[SCAN0] SiC in Imm2, +3% biaxial strain in the (001) plane: computed minimum vertical band gap = 3.268 eV; vs measured: unstrained SiC (3C, F-43m): smallest direct gap 5.8 eV (X5v-X1c critical point transition, assigned with band calculation, reflectivity)
[r2SCAN] S2 Sr3 Te1 in P-3m1: volume per atom = 30.8 A^3/atom
[PBEsol] Cu3 La2 O6 Y1 in C2/m: E_form = -2.38 eV/atom
[HSE06] C54-TiSi2, (001) in-plane biaxial strain of -3.6%: volume per atom = 13.0 A^3/atom; vs measured: unstrained TiSi2 (Fddd): volume 14.14 Å³/atom (diffraction)
[HSEsol] Cu2 O1 in Fd-3m: computed minimum vertical band gap = 2.637 eV; vs measured: Cu2 O1 (Pn-3m): band gap 2.1 eV (298 K)
[evGW0@r2SCAN] Be3 Hg1 S2 Se2 in Pmm2, (001) in-plane biaxial strain of +0.8%: computed minimum vertical band gap = 2.851 eV
[r2SCAN] Pb6 S5 Se1 in C2/m: E_form = -0.69 eV/atom
[optB86b-vdW] Bi2Te3 in Pnma: computed E_g = 0.53 eV; vs measured: Bi2Te3 (Sb2Te3 type): band gap 0.13 eV (single crystal, 290 K, indirect, nearly intrinsic crystal, optical transmission)
[PBEsol0] Cd1 O4 Sc2 in R3m, constrained to the Sc2ZnO4 lattice: computed E_g = 4.62 eV
[LDA (VWN)] Hf1 In1 Zr1 in P4/nmm, (110) in-plane biaxial strain of -3.6%: near-Fermi-level density of states (DOS, window half-width ≈ 0.2 eV) = 0.860 states/eV per atom
[LDA] Cr2 Ti1 in Fd-3m, +0.5% [111] uniaxial strain: volume per atom = 12.6 A^3/atom; vs measured: unstrained Cr2 Ti1 (P63/mmc): volume 14.05 Å³/atom (diffraction)
[HSE12s] GeNb3C3Sn in Pmm2: computed E_g = 0.00 eV